According to PBEsol, Co4Mo3 (space group I4/mmm) has an atomic volume of 12.3 Å³/atom.
According to CAM-B3LYP, famatinite-type In3GaAs4 (space group I-42m, no. 121) (+3% uniaxial strain along [001], other dimensions held) has a calculated E_gap of 2.27 eV. Experiment gives unstrained In3GaAs4 (alloy, F-43m) a band gap of 0.57 eV (13 K, photoluminescence).
At the PBEsol level, Fe2Pd5 (space group C2/c, no. 15) (-2.4% uniaxial strain along [010], other dimensions held) shows a mean nearest-neighbour (NN) spacing of 2.602 angstrom, a shortest Pd–neighbor distance in the first coordination shell of 2.592 angstrom and a maximum first-shell Pd–neighbour separation r_max of 2.915 angstrom.
According to r2SCAN, Y4In2O (space group P2_1/m, no. 11) (+1% biaxial strain in the (001) plane) has a density of states within about 0.4 eV of the Fermi energy of 0.528 states/eV per atom, an energy relative to the unstrained structure of 1.267 meV per atom and a mean in-plane stress (negative in compression) of 0.798 GPa.
According to PET-OMat-S (machine-learned potential), Cr3Rh4 (space group I4/mmm) (+1.5% biaxial strain in the (001) plane) has an energy relative to the unstrained structure of 5.636 meV per atom and a mean in-plane stress (negative in compression) of 4.446 GPa.
According to HSE03, Co2Pt2Ni3 (space group C2/m, no. 12) (+0.8% uniaxial strain along [010]) has a calculated E_gap of 0.00 eV.
According to LAK, CaFeBi2O6 (space group R3, no. 146) (remark: doubtful: it includes the strain energy of another functional's geometry) has an E_f of -1.68 eV per atom.
At the PET-OMat-S (machine-learned potential) level, Mn6CN2 (space group P-31m, no. 162) (at 5 GPa) shows an atomic volume of 9.5 Å³/atom.
According to r2SCAN, MgAuSb (space group F-43m, no. 216) (-2% biaxial strain in the (001) plane) (remark: without LO-TO splitting) has a highest-frequency Γ mode without LO–TO splitting of 207 1/cm.
According to HSE06, Au2HgGeS3Se (space group Cm, no. 8) (remark: doubtful: it relaxed to a cell whose proportions differ from the given one's by over 8%) has a calculated E_gap of 1.37 eV.
At the r2SCAN level, HfCo4Zn2Ge (space group P4/mmm, no. 123) shows a calculated density of 10.46 g/cm3, a mean nearest-neighbour (NN) spacing of 2.483 angstrom, a lattice parameter along the a axis of 4.030 angstrom, a c of 6.040 angstrom and an average distance from the Co site to its 14 nearest neighbors of 2.686 angstrom.
At the HSE03 level, CdMn2O4 (space group Imma, no. 74) shows a directional harmonic mean hole mass ⟨1/mh*⟩⁻¹ of 1.035 mₑ, a G_VRH of 52.70 GPa, a VRH Young's modulus of 139.9 GPa, a largest on-site spin moment of 4.227 Bohr magnetons, an isotropic Poisson ratio (VRH) of 0.327 and a polycrystalline P-wave velocity of 5.995 km/s.
At the DD-RSH-CAM level, SrCaSb4O8 (space group Cm, no. 8) shows a calculated direct band gap of 5.098 eV and a median energy of optical excitations of 9.127 eV.
At the HISS level, Ni3RhPt2 (space group P3m1, no. 156) shows a density of states within about 0.2 eV of the Fermi energy of 0.285 states/eV per atom, a spin polarisation near the Fermi level of -26.06 % and a largest on-site spin moment of 1.387 Bohr magnetons.
According to HSE06, SrSnSe2 (space group Cm, no. 8) has a calculated E_gap of 0.82 eV.
At the PET-OMAD-S+D3(BJ) (machine-learned potential) level, hexagonal ZnTe (space group P6_3mc, no. 186) (+2% uniaxial strain along [11-20], other dimensions held) shows an energy relative to the unstrained structure of 2.800 meV per atom and a stress along the uniaxial loading direction (positive for tension) of 1.657 GPa.
At the r2SCAN-L level, SnZr2Te3Se3 (space group P3m1, no. 156) (remark: doubtful: it includes the strain energy of another functional's geometry) shows an E_f of -0.91 eV per atom.
At the LDA level, TiTa4Cr5 (space group P4/mmm, no. 123) shows a density of states within about 0.2 eV of the Fermi energy of 1.259 states/eV per atom.
At the r2SCAN level, ScCr2AlO6 (space group R3) (+1.6% uniaxial strain along [0001], other dimensions held) shows a largest on-site spin moment of 2.606 Bohr magnetons, a mL (most magnetic element) of -0.022 Bohr magnetons, an energy relative to the unstrained structure of 2.703 meV per atom and a stress along the uniaxial loading direction (positive for tension) of 5.453 GPa.
According to PBEsol, IrNiP (space group P4/nmm, no. 129) has a bulk modulus of 271 GPa.
According to DD-PBE0, TlYbS2 (space group P6_3/mmc, no. 194) (remark: 4f levels left out) has a calculated E_gap of 1.90 eV.
According to HSE06+BSE, InTlF6 (space group R-3, no. 148) has a lowest direct exciton binding energy of 0.891 eV and a RI at 589 nm (incl. excitons) of 1.724.
According to PBEsol, La6SbBi5 (space group C2/m, no. 12) (-1.5% uniaxial strain along [100]) has an atomic volume of 34.7 Å³/atom.
At the HSE06 level, Sn2SiSSe5 (space group P3m1, no. 156) shows an electron effective mass m* of 0.48 mₑ.